H$_2$CdO$_2$ [Cm, monoclinic], Zn on the Cd site, 1 in 6
functional: DFT (r2SCAN)
computed maximum gap around the Fermi energy: 2.374 eV
computed highest occupied to lowest unoccupied eigenvalue gap: 2.374 eV
experiment: H2CdO2 (P-3m1): band gap 4.45 eV (nanostructure, 40 nm, optical absorption)

FeSeS [P2$_1$/c, monoclinic], Sb on the S site, 1 in 8
functional: hybrid DFT (HSE06)
computed maximum gap around the Fermi energy: 0.711 eV
computed highest occupied to lowest unoccupied eigenvalue gap: 0.711 eV
total magnetic moment per cell: 1 Bohr magnetons
largest atomic spin magnetic moment: 0.506 Bohr magnetons

anatase TiO2 [I41/amd], As substituting for O, 1 in 20
functional: GW (G0W0@r2SCAN)
computed maximum gap around the Fermi energy: 1.687 eV
computed highest occupied to lowest unoccupied eigenvalue gap: 1.687 eV
experiment: undoped TiO2 (anatase, I41/amd): band gap 3.2 eV (bulk)

Hf$_3$S$_4$Se$_2$ [P31m, trigonal], neutral S monovacancy (site 1 of 2), 27-atom cell
functional: DFT (LDA)
computed maximum gap around the Fermi energy: 1.035 eV
computed highest occupied to lowest unoccupied eigenvalue gap: 0.000 eV